Calculated properties

r2SCAN meta-GGA gives AlB2-type HfB2 [P6/mmm] (at 10 GPa) a resistivity times mean free path, ρλ (along c) of 22.89 10⁻¹⁶ Ω m².
As measured, unstrained PbTiO3 (P4mm) has a volume of 12.68 Å³/atom (298 K, diffraction). DFT (PBEsol) predicts that PbTiO3 [P4mm] (+2.25% isotropic strain within the (001) plane) has a volume of 13 Å³ per atom.
DFT (PBEsol) predicts that Ga2PSb [I-42d] has an elastic constant C33 of 102.4 GPa, an elastic constant C44 of 52.47 GPa, a Poisson's ratio (Hill average) of 0.244, a Vickers hardness (empirical estimate) of 6.176 GPa, a longitudinal speed of sound in a polycrystal of 4.876 km/s and a transverse speed of sound in a polycrystal of 2.838 km/s.
When Ta2Si (I4/mcm) is measured, the formation enthalpy is -29.3 kcal/mol (298 K). r2SCAN meta-GGA predicts that Ta2Si [P-3m1] has a formation energy of 0.0 eV per atom.
Experimentally, LuAuSn (F-43m) has a volume of 23.58 Å³/atom (diffraction). r2SCAN meta-GGA gives MgAgAs-type LuAuSn a volume of 24 Å³ per atom.
In the lab, ZnTe (F-43m) shows a volume of 28.08 Å³/atom (diffraction). optB86b-vdW predicts that rock-salt ZnTe has a volume of 23 Å³ per atom.
mBJ gives cubic perovskite CsHgF3 [Pm-3m] (at 2.5 GPa) a mean electron effective mass of 0.46 electron masses.
Experiment gives SrCl2 (Fm-3m) a band gap of 7.5 eV. PBE0@PBE gives fluorite-type SrCl2 [Fm-3m] a calculated band gap of 7.5 eV.
r2SCAN meta-GGA gives Si2CSn [Fmm2] (under uniaxial strain of +1% in the [001] direction) an energy relative to the unstrained cell of 0.875 meV/atom and a uniaxial stress, positive in tension of 1.580 GPa.
r2SCAN meta-GGA gives C15 ZrMo2 [Fd-3m] a resistivity at 300 K of 13 μΩ cm.
Measurements on LiH (Fm-3m) find a shear modulus of 35 GPa (polycrystal, 298 K, 7Li isotope, ultrasound), a Young's modulus of 79.3 GPa (polycrystal, 298 K, 7Li isotope, Voigt average of single-crystal constants, ultrasound), a C11 of 66.8 GPa (single crystal, 298 K, 7Li isotope, adiabatic), a C12 of 15 GPa (single crystal, 298 K, natural Li isotopes, adiabatic), a C44 of 46.37 GPa (single crystal, 298 K, 7Li isotope, adiabatic) and a Poisson's ratio of 0.086 (polycrystal, 298 K, 6Li isotope, ultrasound). DFT-LDA predicts that NaCl-type LiH has a shear modulus (Hill average) of 48.82 GPa, a Young's modulus (Hill average) of 104.6 GPa, an elastic constant C11 of 101.2 GPa, an elastic constant C12 of 10.43 GPa, an elastic constant C44 of 51.27 GPa and a Poisson's ratio (Hill average) of 0.071.
r2SCAN meta-GGA gives beta-Sn a density of states within about 0.2 eV of the Fermi level of 0.443 states/eV per atom, a mean Fermi velocity of 13.38 10⁵ m/s, a Drude plasma energy (mean over directions) of 9.095 eV, a Drude plasma energy (in the basal plane) of 9.364 eV, a Drude plasma energy (along c) of 8.531 eV and a resistivity times mean free path, ρλ (mean over directions) of 8.599 10⁻¹⁶ Ω m².